PBE+D3(BJ) predicts that In5Ga3Te2Se2S4 (P3m1) has a formation energy from the elements of -0.5 eV/atom.

PBE predicts that cubic VNiSi(110) (F-43m, #216) (5.7 Å film) (remark: doubtful: it includes the strain energy of another functional's geometry) has a surface energy γ of 2.1 J/m^2.

LDA predicts that a neutral Zr vacancy (site 3 of 3) in Zr5CN4 (R-3m) (30-atom cell) has a DOS within ~0.4 eV of E_F of 0.252 states/eV per atom.

WC predicts that wurtzite MgTe(10-10) (P63mc, #186) (16.0 Å film) has a calculated electronic band gap of 2.3 eV. In experiments on bulk MgTe (β, wurtzite, P63mc), the band gap is 3.49 eV (direct).

PBE predicts that a neutral yttrium-site vacancy (V_Y) in half-Heusler YPdSb (24-atom cell, from the pure elements) has an E_form of 4.1 eV.

PBE predicts that trigonal Ga2AlPSb2(11-20) (P3m1, #156) (8.4 Å film) has an ionisation energy of 4.7 eV.

PET-MAD-S 1.6 (machine-learned potential) predicts that KNbO3 (Pm-3m) has a V/N of 13 Å^3/atom. Experimentally, KNbO3 (P4mm) has a volume of 12.98 Å³/atom (diffraction).

r²SCAN predicts that a neutral aluminum-site vacancy (V_Al) (next to 4 As) in trigonal Al3As2Sb (P3m1, #156) (24-atom cell, from the pure elements) (remark: doubtful: it includes the strain energy of another functional's geometry) has an E_form of 4.0 eV.